Computed values

rVV10 run on PbSe (P63mc) (remark: without LO-TO splitting) finished: highest phonon wavenumber at q = 0 (without LO–TO splitting) = 170 cm-1
hybrid DFT (HSE06) run on delafossite InAgO2 (R-3m), under biaxial strain of +0.8% in the (11-20) plane finished: calculated energy gap = 1.6 eV; vs observed: unstrained InAgO2 (3-layer polytype, R-3m): band gap 2.05 eV (powder, diffuse reflectance)
DFT-PBEsol run on L12 SnNi3 finished: average volume per atom = 12 Å3/atom; vs observed: volume 13.03 Å³/atom (diffraction)
AM05 run on CaBaGeS4 (P21/m) (remark: doubtful: it includes the strain energy of another functional's geometry) finished: formation energy = -1.4 eV atom⁻¹
vdW-DF-cx run on Cu2Ba2STeSe (Cm) (remark: doubtful) finished: CBM effective mass = 0.54 m0
MACE-MPA-0 (machine-learned potential) run on Nb3Ta4 (I4/mmm) finished: formation energy = 0.0 eV atom⁻¹
PET-OMat-S (machine-learned potential) run on ZrMn2 (I4/mmm) (remark: without LO-TO splitting) finished: highest phonon wavenumber at q = 0 (without LO–TO splitting) = 259 cm-1
r2SCAN+D3(BJ) run on AgCaSeCl (R-3m), under biaxial strain of +1.5% in the (0001) plane finished: average volume per atom = 24 Å3/atom
DFT-PBEsol run on Co6MoNb (P4/mmm) finished: bulk modulus B0 = 254 GPa
DFT-PBEsol run on ZnIrNbMg (F-43m) finished: formation energy = -0.3 eV atom⁻¹
GAM run on ordered AlAs0.5Sb0.5 (P-4m2), uniaxial [110] strain of -0.5% finished: calculated Eg (direct) = 0.755 eV
DFT-PBEsol run on NaSiH (P21/m) finished: formation energy = -0.1 eV atom⁻¹